RbCa(CO3)F (P-62m): theory against experiment

### Volume
| source | value | notes |
|---|---|---|
| measured | 15.51 Å³/atom | 293 K, diffraction |
| r²SCAN | 15.35 Å³/atom | calculated |